First-principles data

We ran r²SCAN on strontium dichromate (SrCr₂O₇) [P4₂/nmc, tetragonal] and found that its mean atomic volume is 14.9 Å3/atom. When it is measured, the volume is 14.85 Å³/atom (diffraction).